Simulation summary

WPtRh [I4mm] by GGA-PBEsol -> resistivity times mean free path, ρλ (in the basal plane) 5.296 10⁻¹⁶ Ω m², resistivity times mean free path, ρλ (along c) 20.09 10⁻¹⁶ Ω m², Poisson's ratio (Hill average) 0.292, longitudinal speed of sound in a polycrystal 5.132 km/s, transverse speed of sound in a polycrystal 2.779 km/s, elastic Debye temperature 377.3 K
AuGa [Pnma, no. 62] by HSE (remark: doubtful: it relaxed to a cell whose proportions differ from the given one's by over 8%) -> density of states within about 0.2 eV of the Fermi level 0.233 states/eV per atom
Fr2Ag2TiTe4 [C222, no. 21] by GGA-PBEsol -> shear modulus (Hill average) 12.33 GPa, Young's modulus (Hill average) 31.20 GPa, highest zone-centre vibration of the computed cell 274.9 cm⁻¹, Poisson's ratio (Hill average) 0.266, longitudinal speed of sound in a polycrystal 2.450 km/s, transverse speed of sound in a polycrystal 1.384 km/s
Cs2BiOF5 [I4mm, no. 107] by MACE-MPA-0 (machine-learned potential) (remark: doubtful: it relaxed to a cell whose proportions differ from the given one's by over 8%) -> lowest optical phonon at the zone centre (negative if imaginary) 22.30 cm⁻¹
CuAl2Ga3O8 [R3m, no. 160] by HSE -> bulk modulus 199 GPa
Sc2HfN2 [R-3m, no. 166] by HSE06+D3(BJ) -> calculated band gap 0.00 eV
HfTa2N [P4/nmm, no. 129], under 2 GPa pressure by r²SCAN (remark: without LO-TO splitting) -> highest zone-center phonon 562 cm⁻¹
Mn2Pb3Se2Te3 [R3m, no. 160] by GGA-PBEsol (remark: not the ground state; without LO-TO splitting) -> highest zone-center phonon 159 cm⁻¹
CsH2P [Cm] by r²SCAN -> lowest optical phonon at the zone centre (negative if imaginary) 64.11 cm⁻¹, mean electronic relative permittivity 3.517, long-wavelength refractive index (mean over directions) 1.875
CsAgO2 [C2/c, no. 15] by MS2 -> volume 24.6 Å³ per atom
kotulskite (palladium monotelluride), +1.2% equibiaxial strain in (10-10) by GGA-PBEsol -> phonon-limited resistivity at 300 K 24.9 μΩ cm; vs experiment: unstrained PdTe (NiAs-type hexagonal, P63/mmc): resistivity 61.7 μΩ cm (single crystal, 300 K, four-probe resistivity)
HfNb2C2 [Immm, no. 71] by r²SCAN -> phonon-limited resistivity at 300 K 17.2 μΩ cm